DFT results

At the r²SCAN level, Cu3PS4 in Pmn21 (-0.5% biaxial strain in the (010) plane) shows a lattice parameter along the a axis of 7.185 Å, a lattice parameter b of 6.318 Å, a c of 6.008 Å, a mass density of 4.260 g/cm³, a ⟨d_NN⟩ of 2.152 Å and a distance from sulfur to the closest atom in its first coordination shell of 2.078 Å. Experimentally, Cu3PS4 (Pmn21) has a = 7.282, b = 6.339, c = 6.075 Å (diffraction, on the paper's own axes). At the r²SCAN level, Hf2ZrS6 in #8 shows a volume of 22.8 Å^3/atom. According to GW (G₀W₀@HSE06), Ag2InGaTe4 in #82 (at 2 GPa) has a computed band gap of 1.48 eV. As measured, AgGa0.5In0.5Te2 (alloy, I-42d) has a band gap of 1.14 eV (film, optical absorption). According to HSE, CuSn2 in #140 has a computed band gap of 0.00 eV.